First-principles data

[DFT (LDA)] Li3P (lithium phosphide) (P6/mmm, No. 191): calculated smallest direct gap = 1.534 eV
[DFT-PBEsol] NbN (niobium mononitride) (I4_1md, No. 109), ε_biax = -2.25% in the (001) plane, all other strains zero (remark: doubtful: the gap is so narrow that the bands may be crossed or inverted): calculated smallest direct gap = 0.792 eV
[LAK] MgSnO2 (P4mm): calculated smallest direct gap = 2.059 eV
[DFT-r2SCAN] LiBiTeO6 (Imma): calculated smallest direct gap = 0.843 eV
[GW (G0W0@PBE)] monoclinic HfO2 (P21/c), +3% biaxial strain in the (001) plane: calculated smallest direct gap = 5.581 eV; vs expt.: unstrained HfO2 (monoclinic, P21/c): smallest direct gap 5.61 eV (powder, 300 K, diffuse reflectance)
[GW (G0W0@PBE)] KAg2PS4 (I-42m, No. 121): calculated smallest direct gap = 2.776 eV
[PBE0@PBE] GeBiSb3Te7 (P3m1, No. 156), -2.4% [1-100] uniaxial strain (remark: doubtful: the step to a band edge, which was taken from another method's bands, may not hold here): calculated smallest direct gap = 0.731 eV
[GLLB-SC] ordered Ga0.4Al0.6Sb (Cm, No. 8), (001) biaxial strain, ε = -4.5%: calculated smallest direct gap = 1.295 eV
[HSEsol] PbZnSSe (Pmm2, No. 25): calculated smallest direct gap = 0.943 eV
[HSE03] ordered Sn0.5Si0.5O2 (Cmmm, No. 65): calculated smallest direct gap = 3.739 eV
[PBEsol+D3(BJ)] CdPTe3 (C2/m, No. 12): calculated smallest direct gap = 0.498 eV
[DFT-PBEsol] chalcopyrite MgSiAs2 (I-42d): calculated smallest direct gap = 1.061 eV; vs expt.: band gap 1.83 eV
[PBE0@PBE] GeP (germanium phosphide), sheet: calculated smallest direct gap = 3.130 eV
[DFT (LDA)] In2TeSe, sheet, -2% uniaxial strain in its plane, at right angles to a shortest lattice vector: calculated smallest direct gap = 0.997 eV
[optB88-vdW] TiO2-II (Pbcn), -0.8% uniaxial strain along [001]: calculated smallest direct gap = 2.662 eV; vs expt.: unstrained TiO2 (anatase, I41/amd): smallest direct gap 3.5 eV
[PBE0@PBE] PbSrZr2O6 (Amm2, No. 38): calculated smallest direct gap = 5.801 eV
[GLLB-SC] SnZr3SSe7 (P3m1, No. 156): calculated smallest direct gap = 1.441 eV
[optB88-vdW] Li2WO4 (lithium tungsten oxide) (Fd-3m, No. 227), (001) biaxial strain, ε = -2.4%: calculated smallest direct gap = 4.427 eV
[DFT-PBE] SrSnHfZrO6 (R3m, No. 160), (0001) biaxial strain, ε = -0.5%: calculated smallest direct gap = 3.468 eV
[HSE06@PBE] ordered Ge0.5Si2.5N4 (R-3m, No. 166), (0001) biaxial strain, ε = -1%: calculated smallest direct gap = 3.873 eV
[DFT-r2SCAN] KSrHfBiO6 (F-43m), +0.75% biaxial strain in the (001) plane: calculated smallest direct gap = 1.954 eV
[HSE06@PBE] CaHF (calcium hydride fluoride) (F-43m, No. 216): calculated smallest direct gap = 6.688 eV
[LAK] ordered Ga0.5Al0.5N (P3m1, No. 156), -2.25% [11-20] uniaxial strain: calculated smallest direct gap = 3.899 eV
[PBE0] Sc2Ti2O7 (C2/m, No. 12): calculated smallest direct gap = 6.252 eV